Within DFT (r2SCAN), NbPI (P3m1) (remark: doubtful: it includes the strain energy of another functional's geometry) is found to have a heat of formation of -0.32 eV atom⁻¹.
Within DFT (LDA), BaHI (P4/nmm) (+2.25% shear strain between [100] and [001]) is found to have an average nearest-neighbour interatomic distance of 2.886 Å, a shortest H–neighbor distance in the first coordination shell of 2.635 Å and a distance from hydrogen to the furthest atom in its first coordination sphere of 2.655 Å.
rhombohedral barium hexafluorostannate (R-3) was studied in DFT (PBE), where its V/N equals 15.9 Å³ per atom.
Within DFT (PBE), Pd2Na (P63/mmc) (+2.4% biaxial strain in the (0001) plane, other dimensions held) is found to have an average nearest-neighbour interatomic distance of 2.864 Å, a shortest Pd–neighbor distance in the first coordination shell of 2.694 Å and a distance from palladium to the furthest atom in its first coordination sphere of 2.776 Å.
Within MACE-MPA-0 (machine-learned potential), monoclinic Mn3Cd3O8 (C2/m) (+1.5% uniaxial strain along [010]) is found to have an E_strain of 0.944 meV/atom and a σ_uniaxial (tensile > 0) of 1.578 GPa.
Al2TeSe (R3m) was studied in r²SCAN+rVV10, where its direction-averaged hole mass m_h (harmonic mean) equals 0.367 m₀.
monoclinic W4Se7Te (Cm) (+2.4% biaxial strain in the (100) plane) was studied in PBE+D3(BJ), where its distance from tellurium to the furthest atom in its first coordination sphere equals 2.722 Å and its out-of-plane strain normal to (100) equals -0.945 %.
tetragonal Li4NaF5 (I4/mmm) was studied in DFT (PBEsol), where its V/N equals 9.1 Å³ per atom.
Pt3PdGeSi3 (Pm) was studied in SevenNet-l3i5 (machine-learned potential) (remark: without LO-TO splitting), where its maximum zone-center phonon frequency (no LO-TO splitting) equals 362 cm⁻¹.
Within DFT (PBEsol), rhombohedral scandium orthoaluminate (R32) is found to have a V/N of 10.1 Å³ per atom. Measurements on ScAlO3 (Pnma) find a volume of 9.30 Å³/atom (293 K, diffraction).
A sheet of ZrS2 (+1.2% uniaxial strain in its plane, at right angles to a shortest lattice vector) was studied in DFT (PBEsol), where its ionization potential (IP) equals 6.36 eV.
Within rev-vdW-DF2, monoclinic PtPdSe3S (P21) (+3% uniaxial strain along [010]) is found to have a V/N of 21.8 Å³ per atom.
Within DFT (r2SCAN), monoclinic Rb6ClBr5 (C2/m) (+1% biaxial strain in the (100) plane, other dimensions held) is found to have an E_strain of 0.770 meV/atom and a ⟨σ_∥⟩ (tension positive) of 0.409 GPa.
Within PET-OMAD-S (machine-learned potential), rhombohedral In3AlP2As2 (R3m) is found to have a G_H of 29.13 GPa, a VRH Young's modulus of 75.54 GPa, an elastic constant C11 of 107.3 GPa, an elastic constant C12 of 42.37 GPa, an elastic constant C13 of 35.88 GPa and an elastic constant C33 of 114.4 GPa.
Ti8C5 (R-3m) (-1.5% biaxial strain in the (0001) plane) was studied in MACE-MPA-0 (machine-learned potential), where its V/N equals 12.1 Å³ per atom.
Within DFT (LDA), orthorhombic In2GaAlAs4 (Pmm2) is found to have a V/N of 24.8 Å³ per atom.
tetragonal WIrCoAl (P4mm) was studied in DFT (PBEsol), where its heat of formation equals -0.46 eV atom⁻¹.
anti-NiAs-type niobium(III) nitride (-1% uniaxial strain along [0001]) was studied in optB88-vdW, where its V/N equals 10.7 Å³ per atom. In the lab, unstrained NbN (P63/mmc) shows a volume of 10.55 Å³/atom (diffraction).
Within WC, trigonal Cu3In (P-3m1) (at 2 GPa) is found to have a V/N of 14.1 Å³ per atom.
orthorhombic Zr2HfN3 (Immm) was studied in DFT (PBE), where its V/N equals 12.0 Å³ per atom.
zinc-blende aluminum monophosphide (F-43m) (-0.5% biaxial strain in the (110) plane) was studied in DFT (PBEsol), where its ρ equals 2.366 g/cm3, its average nearest-neighbour interatomic distance equals 2.361 Å, its shortest P–neighbor distance in the first coordination shell equals 2.361 Å, its distance from phosphorus to the furthest atom in its first coordination sphere equals 2.366 Å and its out-of-plane strain normal to (110) equals 0.338 %. In experiments on unstrained AlP (cubic, F-43m), the density is 2.4 g/cm³ (300 K).
trigonal GeSc4Te7 (P-3m1) was studied in PBE0, where its calculated bandgap energy equals 1.88 eV.
Within PET-OMat-S (machine-learned potential), tetragonal Ge3Si (P-4m2) (+2% uniaxial strain along [001], other dimensions held) is found to have a lowest optical phonon frequency at Γ (imaginary shown as negative) of 89.76 cm⁻¹.
tetragonal hafnium zirconate (I-4m2) was studied in SevenNet-0+D3(BJ) (machine-learned potential), where its V/N equals 14.4 Å³ per atom.
orthorhombic BaPbZr2O6 (Cmcm) was studied in DFT (r2SCAN), where its ρ equals 7.097 g/cm3, its average nearest-neighbour interatomic distance equals 2.217 Å, its lattice parameter a equals 8.346 Å, its length of lattice vector b equals 8.332 Å, its lattice constant c equals 8.386 Å and its average of the 4 shortest interatomic distances from the Pb site equals 2.669 Å.
monoclinic RuCo (C2/m) was studied in DFT (LDA), where its net spin moment equals 0.46 μB/atom.
MgPbS2 (Pmmn) (+1% uniaxial strain along [100]) was studied in DFT (PBEsol), where its lattice parameter a equals 3.879 Å, its length of lattice vector b equals 5.685 Å, its lattice constant c equals 7.922 Å, its ρ equals 5.620 g/cm3, its average nearest-neighbour interatomic distance equals 2.664 Å and its shortest S–neighbor distance in the first coordination shell equals 2.598 Å.
Within DFT (PBE), Ba2LuNbO6 (Fm-3m) is found to have a V/N of 15.1 Å³ per atom.
Within DFT (r2SCAN), fluorite-type LaH2 (Fm-3m) is found to have a lattice parameter a of 5.659 Å, a ρ of 5.165 g/cm3 and an average nearest-neighbour interatomic distance of 2.450 Å. In the lab, it shows a = 5.658 Å (diffraction) and a density of 5.14 g/cm³ (fcc).
Within DFT (LDA), tetragonal Li6O2ClBr (P4/mmm) (+1% biaxial strain in the (001) plane) is found to have an E_strain of 0.854 meV/atom and a ⟨σ_∥⟩ (tension positive) of 1.188 GPa.
trigonal LuInGa2O6 (P-3m1) (on the lattice of ScInGa2O6) was studied in DFT (PBEsol) (remark: without LO-TO splitting), where its maximum zone-center phonon frequency (no LO-TO splitting) equals 697 cm⁻¹.
Within GFN1-xTB (tight binding), BAl7P8 (R3m) is found to have a V/N of 20.3 Å³ per atom.